MgHg2Te3 (010) surface (space group #44), slab thickness = 13.8 Å; DFT (PBEsol); E_vac − E_VBM: 5.27 eV
3R beta-CuCNS (space group #160), Se_Cu defect, 1 of 16 replaced; r2SCAN+D3(BJ)-ATM; calculated max. energy gap near EF: 2.327 eV; calculated ε(lowest unoccupied) − ε(highest occupied): 0.000 eV [expt.: undoped CuCNS (beta, hexagonal (rhombohedral), R3m): band gap = 3.6 eV (powder, UV-visible absorption)]
Ba3Ti2O6 (space group I4/mmm), neutral Ba vacancy (9-fold site), 44-atom cell; DFT (r2SCAN); density of states within about 0.4 eV of the Fermi energy: 0.331 states/eV per atom
Ni3Fe5 (space group #65); DFT (PBEsol); Hill-averaged Poisson ratio: 0.307; aggregate compressional wave velocity VP: 5.560 km s⁻¹; polycrystalline shear wave velocity: 2.932 km s⁻¹; ΘD (elastic): 440.8 K
Ca5InGa2 (space group #69), Ca_i^{×} defect, supercell of 32 atoms; r2SCAN+SOC; density of states within about 0.4 eV of the Fermi energy: 0.648 states/eV per atom
HfNbMnCo (space group F-43m), (110) surface, 4.3 Å film; TASK; electron work function: 3.65 eV
InGaN2 (space group #38), In_Ga^{×} defect (site 1 of 2), 32-atom simulation cell, with respect to the elemental phases; r2SCAN+rVV10; E_f: 1.15 eV
Ba2HfZrSn4O14 (space group #5); MACE-MPA-0 (machine-learned potential); GH: 27.84 GPa; modulus of elasticity (Hill average): 73.47 GPa; highest Gamma-point phonon wavenumber of the calculated cell: 727.1 cm-1; mixing enthalpy with respect to C2 BaZrSn2O7 and C2 BaHfSn2O7: 0.142 meV atom⁻¹; Hill-averaged Poisson ratio: 0.319; aggregate compressional wave velocity VP: 4.327 km s⁻¹
Ba7Sr4Ca, film, in (10-10) orientation,, approximately 12 Å thick, indexed in the ordered unit cell, with K on the outermost Ba sites; HSEsol; electron work function: 2.33 eV
Na2FeSe2 (space group #72), V_Na^{×} defect, 30-atom simulation cell, with respect to the elemental phases; vdW-DF2 (remark: not the ground state; doubtful: it includes the strain energy of another functional's geometry); E_f: 1.99 eV
VNbCSn (space group #164), H_i^{×} defect, 32-atom simulation cell, with respect to the elemental phases; hybrid DFT (HSE06) (remark: doubtful: it includes the strain energy of another functional's geometry); E_f: 0.82 eV
HfTiSnSe6 (space group #8); HSE06+D3; average volume per atom: 25.1 A^3/atom